First-principles data

Zn6Te2S3Se in Pmm2 / PET-OMAD-S (machine-learned potential) / volume per atom: 22 Å^3/atom
zirconium indium nitride ZrIn$_{2}$N$_{3}$ in Immm, #71 / PBE / volume per atom: 14 Å^3/atom
indium gallium selenide InGaSe$_{2}$ in I4/mcm, #140 / r2SCAN / volume per atom: 26 Å^3/atom
tantalum carbide in F$\bar{4}$3m, #216 / PET-MAD-S 1.6 (machine-learned potential) / volume per atom: 14 Å^3/atom; vs measured: TaC (Fm-3m): volume = 11.04 Å³/atom (diffraction)
rock-salt silver chloride / PBE / volume per atom: 22 Å^3/atom; vs measured: volume = 21.33 Å³/atom (diffraction)
cesium rubidium thallium chloride CsRbTl$_{2}$Cl$_{6}$ in F$\bar{4}$3m, #216 / PET-OMat-S (machine-learned potential) / volume per atom: 36 Å^3/atom
InAlO3 in C2/m / MACE-MPA-0 (machine-learned potential) / volume per atom: 12 Å^3/atom
cadmium zinc oxide CdZn$_{2}$O$_{3}$ in P3m1, #156 / PBE / volume per atom: 14 Å^3/atom
ScAlO3 in R-3 / r2SCAN / volume per atom: 10 Å^3/atom; vs measured: ScAlO3 (Pnma): volume = 9.30 Å³/atom (283 K, diffraction)
In$_{5}$GaAs$_{4}$N$_{2}$ in P1, #1 / MACE-MPA-0 (machine-learned potential) / volume per atom: 23 Å^3/atom
Ge7Sn3 in Imm2 / GFN1-xTB (tight binding) / volume per atom: 26 Å^3/atom
Sn2SiGeO8 in C2 / PBEsol / volume per atom: 16 Å^3/atom